Calculated properties

We ran DFT (PBEsol) on WS₃ [P4/nmm] and found that its cell volume per atom is 29.1 Å³/atom.
We ran DFT-LDA on ScNbCo₂Bi₂ [R3m] and found that its m_e* is 0.93 mₑ.
When CsGaRe2O6 [P4/mmm] (-3% biaxial strain in the (001) plane, other dimensions held) is calculated with DFT (PBEsol) (remark: doubtful), the magnetic moment is 0.05 Bohr magnetons per atom.
We ran DFT (PBE) on FePt₂Ni [P4/mmm] and found that its average DOS within approximately ±0.2 eV of the Fermi level is 0.768 states/eV per atom, its ⟨v_F⟩ is 3.768 10⁵ m/s, its spin polarization around the Fermi energy is -53.34 % and its highest spin magnetic moment among all atomic sites is 3.118 Bohr magnetons.
We ran PET-OMat-S (machine-learned potential) on ordered Ta₀.₅Nb₀.₅Sb [Cm] and found that its softest optical mode frequency at q = 0 (negative if unstable) is 71.23 1/cm.
We ran DFT-LDA on LiInS₂ [P3m1] (remark: without LO-TO splitting) and found that its highest optical phonon frequency at Γ is 452 1/cm. In experiments on LiInS2 (Pna21), the highest zone-centre phonon is 400 cm⁻¹ (at room temperature, by infrared reflectivity, on a single crystal).
We ran MACE-MPA-0 (machine-learned potential) on Pb2MgSSe2 [Immm] (remark: without LO-TO splitting) and found that its highest optical phonon frequency at Γ is 217 1/cm.
We ran PBE+D3(BJ) on ZrPtS4 [P2/m] (-3% biaxial strain in the (100) plane, other dimensions held) and found that its reciprocal of the direction-averaged inverse hole effective mass is 0.475 mₑ, its strain energy is 19.56 meV/atom and its mean in-plane stress σ_∥ (positive = tensile) is -5.351 GPa.